- SnGe4STe4 in R3m: rVV10 lattice constant a 4.249 Å, lattice constant c 55.17 Å, density 5.497 g/cm³, mean distance to the nearest neighbour 2.854 Å
- ZrCoGa4 in Cmcm: DFT (PBE) lattice constant a 3.988 Å, lattice constant b 14.97 Å, lattice constant c 6.463 Å
- Hf2CoNi3Si4 in C222, ε_biax = -1.5% in the (100) plane: DFT (PBE) lattice constant a 5.365 Å, lattice constant b 9.557 Å, lattice constant c 5.211 Å, density 8.754 g/cm³, mean distance to the nearest neighbour 2.362 Å, shortest distance from Ni to its first shell of neighbours 2.245 Å
- α-cristobalite silicon(IV) oxide, ε_biax = +3.6% in the (001) plane: DFT (PBEsol) lattice constant a 5.229 Å, lattice constant c 7.136 Å, density 2.046 g/cm³, mean distance to the nearest neighbour 1.618 Å, shortest distance from Si to its first shell of neighbours 1.618 Å, longest distance from Si to its first shell of neighbours 1.619 Å [observed: unstrained SiO2 (cristobalite, tetragonal, P41212): density 2.3 g/cm³; unstrained SiO2 (α-cristobalite, P41212): a = 4.971, c = 6.928 Å]
- GaAlO3 in Cm, ε_biax = +1% in the (001) plane: DFT (PBE) lattice constant a 12.31 Å, lattice constant b 3.042 Å, lattice constant c 5.766 Å, density 4.590 g/cm³, mean distance to the nearest neighbour 1.848 Å, shortest distance from O to its first shell of neighbours 1.791 Å
- Ge2Sc2Te5 in P-3m1, +3% strain applied along the [1-100] axis: rVV10 lattice constant a 4.324 Å, lattice constant c 17.10 Å, density 5.333 g/cm³, mean distance to the nearest neighbour 2.962 Å, shortest distance from Ge to its first shell of neighbours 3.018 Å, longest distance from Ge to its first shell of neighbours 3.072 Å
- 8H-zinc(II) sulfide in P63mc: r2SCAN meta-GGA lattice constant a 3.809 Å, lattice constant c 24.90 Å, density 4.138 g/cm³, mean distance to the nearest neighbour 2.333 Å [observed: a = 3.82, c = 24.96 Å (8H); ZnS (phase not stated): density 4.087 g/cm³ (298 K)]
- 33R-carborundum, -1.6% strain applied along the [0001] axis: DFT (PBEsol) lattice constant a 3.084 Å, lattice constant c 81.76 Å, density 3.263 g/cm³, mean distance to the nearest neighbour 1.870 Å, shortest distance from C to its first shell of neighbours 1.868 Å, longest distance from C to its first shell of neighbours 1.883 Å [observed: unstrained SiC (33R, R3m): a = 3.073, c = 82.94 Å; unstrained SiC (α (hexagonal), P63mc): density 3.21 g/cm³]
- PtHgO2 in P21/c: DFT (PBEsol) lattice constant a 5.007 Å, lattice constant b 4.463 Å, lattice constant c 5.416 Å, density 11.93 g/cm³, mean distance to the nearest neighbour 2.031 Å, β of the conventional cell 100.5 °
- orthorhombic lead dichloride, +0.8% strain applied along the [100] axis: DFT (PBEsol) lattice constant a 7.606 Å, lattice constant b 4.470 Å, lattice constant c 9.067 Å, density 5.992 g/cm³, mean distance to the nearest neighbour 2.846 Å, shortest distance from Cl to its first shell of neighbours 2.828 Å [observed: PbCl2 (Pnma): a = 7.608, b = 4.525, c = 9.03 Å (diffraction, on the paper's own axes); unstrained PbCl2 (Pnma): density 5.85 g/cm³ (specific gravity)]
- Sn6O in P-31m, P = 2 GPa: DFT (PBEsol) lattice constant a 5.915 Å, lattice constant c 5.265 Å, density 7.582 g/cm³, mean distance to the nearest neighbour 2.445 Å, shortest distance from O to its first shell of neighbours 2.445 Å, longest distance from O to its first shell of neighbours 2.445 Å
- Sc3Ni4Ge2Si2 in Immm: DFT (PBE) lattice constant a 3.849 Å, lattice constant b 6.529 Å, lattice constant c 12.85 Å
- SrMnCr4O8 in Imm2: PBE+U lattice constant a 8.244 Å, lattice constant b 11.95 Å, lattice constant c 3.812 Å
- SnMoS4 in Cm, ε_biax = -1.5% in the (100) plane: PBE+D3(BJ) lattice constant a 11.58 Å, lattice constant b 3.304 Å, lattice constant c 6.147 Å, density 4.922 g/cm³, mean distance to the nearest neighbour 2.437 Å, shortest distance from S to its first shell of neighbours 2.386 Å
- NbNiAl2 in I-4m2: DFT (PBE) lattice constant a 3.803 Å, lattice constant c 8.203 Å, density 5.754 g/cm³, mean distance to the nearest neighbour 2.689 Å
- CdZn2O3 in Imm2, +0.75% biaxial strain in the (100) plane: DFT (PBE) lattice constant a 3.341 Å, lattice constant b 10.27 Å, lattice constant c 4.851 Å, density 5.808 g/cm³, mean distance to the nearest neighbour 2.043 Å, shortest distance from Zn to its first shell of neighbours 2.002 Å
- Na2TeO3 in Pma2, +0.75% uniaxial strain along [100]: DFT (PBEsol) lattice constant a 10.67 Å, lattice constant b 4.812 Å, lattice constant c 3.701 Å, density 3.871 g/cm³, mean distance to the nearest neighbour 2.038 Å, shortest distance from Na to its first shell of neighbours 2.299 Å
- Hg2ZnTe3 in Imm2: DFT (PBE) lattice constant a 4.591 Å, lattice constant b 13.77 Å, lattice constant c 6.509 Å, density 6.855 g/cm³, mean distance to the nearest neighbour 2.749 Å
- GaAlB2N4 in P3m1, P = 4 GPa: PBE+D3(BJ) lattice constant a 2.598 Å, lattice constant c 12.96 Å, density 3.823 g/cm³, mean distance to the nearest neighbour 1.740 Å, shortest distance from N to its first shell of neighbours 1.500 Å, longest distance from N to its first shell of neighbours 2.094 Å
- LaCuOSe (lanthanum copper oxyselenide) in P4/nmm, ε_biax = -2.4% in the (001) plane: DFT (PBEsol) lattice constant a 3.920 Å, lattice constant c 8.892 Å, density 7.228 g/cm³, mean distance to the nearest neighbour 2.405 Å, shortest distance from Cu to its first shell of neighbours 2.473 Å, longest distance from Cu to its first shell of neighbours 2.473 Å [observed: unstrained LaCuOSe (P4/nmm): a = 4.066, c = 8.812 Å]
- Zr2TiGeO8 in Cm, P = 15 GPa: r2SCAN meta-GGA lattice constant a 12.35 Å, lattice constant b 3.739 Å, lattice constant c 6.616 Å, density 4.912 g/cm³, mean distance to the nearest neighbour 1.858 Å, shortest distance from O to its first shell of neighbours 1.751 Å
- InGaN2 in P3m1: DFT (PBEsol) lattice constant a 3.354 Å, lattice constant c 5.500 Å, density 6.587 g/cm³, mean distance to the nearest neighbour 1.993 Å, shortest distance from N to its first shell of neighbours 1.923 Å, longest distance from N to its first shell of neighbours 2.171 Å
- Cu3Ag3Sn2 in Pmm2: DFT (PBEsol) lattice constant a 4.474 Å, lattice constant b 5.809 Å, lattice constant c 4.968 Å, density 9.667 g/cm³, mean distance to the nearest neighbour 2.749 Å, shortest distance from Ag to its first shell of neighbours 2.750 Å
- Pt2SiGe in Pmc21, -0.75% strain applied along the [100] axis: DFT (PBE) lattice constant a 3.657 Å, lattice constant b 6.131 Å, lattice constant c 5.757 Å, density 12.63 g/cm³, mean distance to the nearest neighbour 2.457 Å, shortest distance from Si to its first shell of neighbours 2.416 Å